DFT (PBE) gives MnP-type NiSi (space group Pnma) a cell volume per atom of 12.2 Å³/atom. When it is measured, the volume is 12.10 Å³/atom (diffraction).
revTPSS gives CuK$_{2}$NbS$_{4}$ (space group Fddd) a formation enthalpy of -1.05 eV atom⁻¹.
PBE0 gives H$_{3}$NaO$_{6}$Se$_{2}$ (space group P2$_{1}$/c) (on the r2SCAN structure) a calculated energy band gap of 6.57 eV. Experiment gives H3NaO6Se2 (P21/c) an optical gap of 4.9 eV (single crystal, 298 K, approximate value, optical absorption edge).
revPBE gives wurtzite MgTe a cell volume per atom of 35.4 Å³/atom. Experiment gives it a volume of 33.00 Å³/atom (diffraction).
r²SCAN+D3 gives CsO$_{12}$Se$_{2}$Ta$_{3}$ (space group P$\bar{3}$m1) a formation enthalpy of -2.33 eV atom⁻¹.
HSE06+D3 predicts that antifluorite ORb$_{2}$ has a calculated energy band gap of 2.94 eV.
rVV10 predicts that A15 Nb$_{3}$Sn (space group Pm$\bar{3}$n) has an elastic stiffness coefficient c$_{33}$ of 225 GPa, an elastic stiffness coefficient c$_{44}$ of 25.1 GPa and an elastic stiffness coefficient c$_{66}$ of 25.1 GPa. In experiments on Nb3Sn (Pm-3n), the C44 is 40.8 GPa (300 K).
rev-vdW-DF2 gives Fe$_{4}$P$_{12}$Pr (space group Im$\bar{3}$) a formation enthalpy of -0.67 eV atom⁻¹.
DFT (PBEsol) predicts that zinc blende MnS (remark: without LO-TO splitting) has a highest Γ-point phonon frequency of 310 cm^-1. As measured, MnS (rock salt, Fm-3m) has a highest zone-centre phonon of 185 cm⁻¹ (infrared reflectance).
LAK gives B$_{4}$Mn$_{3}$ (space group Immm) a net magnetic moment μ of 1.12 Bohr magnetons per atom.
r2SCAN meta-GGA gives δ-MoN (space group P63mc) a bulk modulus of 358 GPa. In experiments on it, the bulk modulus is 345 GPa (powder, synchrotron X-ray diffraction in a diamond anvil cell).
r²SCAN+rVV10 predicts that C15 V$_{2}$Zr (space group Fd$\bar{3}$m) has a formation enthalpy of 0.07 eV atom⁻¹.